monoclinic Ag2Au5Pd2(100) slab (#12), film 8.5 angstroms in thickness | DFT-HSE06 (remark: doubtful: it includes the strain energy of another functional's geometry) | surface energy σ 1.18 J m-2
monoclinic ordered Hf0.4Zr0.2Ti0.4S2 (#12), 2D sheet, 2 layers thick | SOGGA | E_vac − E_CBM 5.59 eV
ZnMoO4 (P2/c), Si substituting for Zn, 1 in 4 | DFT-HSE06 (remark: doubtful: two programs disagree under PBEsol) | maximum local spin moment 0.568 Bohr magnetons
trigonal Al2Cu3Ni3 (#156), Sn(Al) defect (next to 6 Al and 6 Cu), doped with 12.5% tin | DFT-r2SCAN | unit-cell edge length a 2.638 Å | lattice constant c 16.17 Å | mean distance between the dopant and its 12 nearest neighbours 2.657 Å | change in average atomic volume 2.443 %
tetragonal Al2Zn4Ca(101) slab (#139), film 8.2 angstroms in thickness | vdW-DF3-opt2 (remark: doubtful: it includes the strain energy of another functional's geometry) | surface energy σ 0.92 J m-2
Y3Pd2Cu (P-3m1), Li substituting for Pd (site 3 of 3), 1 in 12 | DFT-r2SCAN | unit-cell edge length a 4.941 Å | lattice constant c 12.13 Å | mean distance between the dopant and its 8 nearest neighbours 3.086 Å | change in average atomic volume 0.586 %
tetragonal CuAu2Ta (#99) | EAM (force field) | cell volume per atom 15.8 Å^3/atom
La2Ir4GaSi3 (P-4m2) | DFT-r2SCAN | unit-cell edge length a 4.206 Å | lattice constant c 10.09 Å
cubic CoPSe (cobalt phosphoselenide) (#198), Co(P)^0 defect, 48-atom simulation cell | DFT-PBEsol | calculated largest spacing between adjacent energy levels near the Fermi level 0.529 eV | calculated energy gap between occupied and unoccupied states 0.529 eV
Sr2ZrS2Te2 (I4/mmm) | PET-OMat-S+D3(BJ) (machine-learned potential) | cell volume per atom 28.8 Å^3/atom
monoclinic WO3 (P21/c), Na substituting for W (site 2 of 2), 1 in 8 | TASK | calculated largest spacing between adjacent energy levels near the Fermi level 0.775 eV | calculated energy gap between occupied and unoccupied states 0.775 eV [lab value: undoped WO3 (monoclinic, P21/c): band gap = 2.8 eV]
monoclinic ordered W0.5Mo0.5S2 (#7) | GW (G0W0 from PBEsol) | calculated Eg (direct) 2.066 eV [lab value: W0.5Mo0.5S2 (alloy, P63/mmc): smallest direct gap = 1.85 eV (photoluminescence)]
cubic RuTi3 (#225) | BEEF-vdW | lowest optical-branch frequency at the BZ center (negative for an imaginary mode) 162.9 cm^-1
SrAuIn (Pnma), (100) surface, 15.3 Å film | DFT-r2SCAN | mean nearest-neighbour (NN) spacing 2.952 Å | slab thickness d between the centres of the outermost atoms 14.50 Å | separation of the closest pair of atoms 2.709 Å
monoclinic Nb5Ta2 (#12), Va(Nb)^0 defect (next to 5 Nb and 3 Ta), 28-atom simulation cell | DFT-PBEsol | density of electronic states g(E) within roughly 0.4 eV on either side of the Fermi level 1.267 states/eV per atom
orthorhombic Co2IrW(010) slab (#63), film 8.9 angstroms in thickness | optB88-vdW | net magnetization 0.28 μB/atom
cubic Sn2Sc6N (#225), Sc(i)^0 defect, 36-atom simulation cell | DFT-PBEsol | density of electronic states g(E) within roughly 0.4 eV on either side of the Fermi level 1.000 states/eV per atom
hexagonal Mg3Ba (#194) | PET-MAD-S 1.6 (machine-learned potential) | cell volume per atom 34.2 Å^3/atom
tetragonal Al3PtFeMn (#139) | BEEF-vdW | density of electronic states g(E) within roughly 0.4 eV on either side of the Fermi level 0.689 states/eV per atom | spin polarisation of the electronic states near the Fermi level -56.75 % | maximum local spin moment 1.531 Bohr magnetons
HNiOCl (R3m), (010) surface, 6.5 Å film | DFT-PBEsol | net magnetization 0.50 μB/atom
tetragonal Mg3Ba4 (#139), Sr(Ba) defect (4-fold site), 1 of 20 replaced | DFT-PBEsol | density of electronic states g(E) within roughly 0.4 eV on either side of the Fermi level 1.026 states/eV per atom
trigonal V2Pd3S8 (#164), 2D sheet, 1-layer-thick film | r²SCAN+D3(BJ) | calculated bandgap energy 1.99 eV
tetragonal RhZnLaGe2(100) slab (#119), film 8.3 angstroms in thickness | DFT-PBEsol | electron work function 3.64 eV
monoclinic Sn2TaZrS8 (#10), Va(S)^0 defect (site 1 of 4), 24-atom cell, chemical potentials of the pure elements | rVV10 | defect formation enthalpy ΔHf 1.48 eV